DFT results

- C3 Si2 Ti1 (P3m1): PBEsol volume 11 Å³/atom
- Al1 Pd1 Y1 Zn1 (F-43m): PBE volume 18 Å³/atom
- LuScTa2O8 (P2), -1.5% biaxial strain in the (001) plane: PBEsol longest distance from Sc to its first shell of neighbours 2.154 Å, strain normal to the (001) plane 1.156 %
- ordered AlTe0.5Se0.5 (P63mc): r2SCAN+D3(BJ) volume 28 Å³/atom
- Ca2 O6 Si1 Ti1 (P4/mmm), -0.75% strain applied along the [001] axis: PBE energy relative to the unstrained cell 0.562 meV/atom, uniaxial stress, positive in tension -2.038 GPa
- Lu1 Na1 S1 Se1 (I41md): PBE0+D3(BJ)-ATM calculated band gap 3.6 eV
- Pd1 Sc1 Sn1 (F-43m): r2SCAN (remark: without LO-TO splitting) highest zone-center phonon frequency 208 cm-1
- Al1 Mg1 Mo4 (C2/m): PBEsol formation energy 0.1 eV/atom
- In1 Li2 Sn1 (Fm-3m), under 8 GPa pressure: AM05 (remark: doubtful) mean Fermi velocity 11.92 10⁵ m/s
- thortveitite-type cadmium diarsenate, (001)-plane biaxial strain: +0.75%: PBE volume 15 Å³/atom; vs experimental value: unstrained Cd2As2O7 (C2/m): volume = 13.55 Å³/atom (293 K, diffraction)
- Ta5 W3 (P2/m): PW91 density of states within about 0.2 eV of the Fermi level 0.788 states/eV per atom
- Cu3 Mo1 Ti2 (P3m1): PBE (remark: doubtful: it includes the strain energy of another functional's geometry) formation energy 0.2 eV/atom